AgPuH2Cl8 (P-1) / r2SCAN+rVV10 / formation energy per atom: -1.2 eV atom⁻¹
WAlGe (I4mm) / DFT-r2SCAN / formation energy per atom: 0.0 eV atom⁻¹
Ba2CuAuAs2 (P-6m2) / r2SCAN+rVV10 / formation energy per atom: -1.0 eV atom⁻¹
NH4VBr3 (P63, #173) / r2SCAN+U+rVV10 / formation energy per atom: -0.8 eV atom⁻¹
RaLaBr5 (C2/c, #15) / r2SCAN+rVV10 / formation energy per atom: -2.4 eV atom⁻¹
Nb4GeC2N (P-6m2, #187) / DFT-r2SCAN / formation energy per atom: -0.7 eV atom⁻¹
ScMgSn3 (Pbcm, #57) / DFT-r2SCAN / formation energy per atom: -0.3 eV atom⁻¹
LaAgSnSe3 (P21/m, #11) / r2SCAN+rVV10 / formation energy per atom: -1.1 eV atom⁻¹
C16H24AgKN4O12 (I4/m, #87) / r2SCAN+rVV10 / formation energy per atom: -0.6 eV atom⁻¹
V12IrSn3 (Pmmm, #47) / DFT-r2SCAN / formation energy per atom: -0.2 eV atom⁻¹
Li2CaAu2As2 (R-3m, #166) / DFT-r2SCAN / formation energy per atom: -0.8 eV atom⁻¹
C7H6BFO3 (P-1, #2) / r2SCAN+rVV10 / formation energy per atom: -0.6 eV atom⁻¹
LaPt2GaAl (I-4m2) / DFT-r2SCAN / formation energy per atom: -1.1 eV atom⁻¹
Ca2Pd5Au4 (Fmmm, #69) / DFT-r2SCAN / formation energy per atom: -0.4 eV atom⁻¹
AgCN4H4 (P-1) / r2SCAN+rVV10 / formation energy per atom: 0.1 eV atom⁻¹
ScRhCuAl (F-43m, #216) / DFT-r2SCAN / formation energy per atom: -0.7 eV atom⁻¹
AgInGa (Pmmm) / DFT-r2SCAN / formation energy per atom: 0.0 eV atom⁻¹
Zr4Ti2C3Sb3 (C2/c, #15) / DFT-r2SCAN / formation energy per atom: -0.8 eV atom⁻¹
Ba3CePu2O9 (P-3m1) / r2SCAN+U / formation energy per atom: -3.4 eV atom⁻¹
KCuScS3 (P21/m, #11) / DFT-r2SCAN / formation energy per atom: -1.4 eV atom⁻¹
AcCoRuO6 (P312, #149) / r2SCAN+U / formation energy per atom: -1.9 eV atom⁻¹
KSr2IO6 (P21/c, #14) / DFT-r2SCAN / formation energy per atom: -1.9 eV atom⁻¹
FeSn3 (Cmce, #64) / DFT-r2SCAN / formation energy per atom: 0.2 eV atom⁻¹
Li2CuO2 (C2/m, #12) / r2SCAN+U / formation energy per atom: -1.6 eV atom⁻¹; vs lab value: Li2CuO2 (Immm): formation enthalpy = -778.2 kJ/mol (powder, 298 K, oxide melt drop solution calorimetry)
Ca2CeZrAs4 (P2/m, #10) / DFT-r2SCAN / formation energy per atom: -1.5 eV atom⁻¹
C10H4AgN2S8 (Pnnm, #58) / r2SCAN+rVV10 / formation energy per atom: 0.3 eV atom⁻¹
PuHSe (P-6m2) / DFT-r2SCAN / formation energy per atom: -1.4 eV atom⁻¹
olivine-type Mn2SiS4 / DFT-r2SCAN / formation energy per atom: -1.0 eV atom⁻¹
LaIr2Zn5 (Immm) / DFT-r2SCAN / formation energy per atom: -0.4 eV atom⁻¹
BaSiB2Se6 (P1) / DFT-r2SCAN / formation energy per atom: -0.8 eV atom⁻¹
Zr4Zn2C (Fd-3m, #227) / DFT-r2SCAN / formation energy per atom: -0.5 eV atom⁻¹
K2PbSi4O10 (P-1, #2) / DFT-r2SCAN / formation energy per atom: -2.7 eV atom⁻¹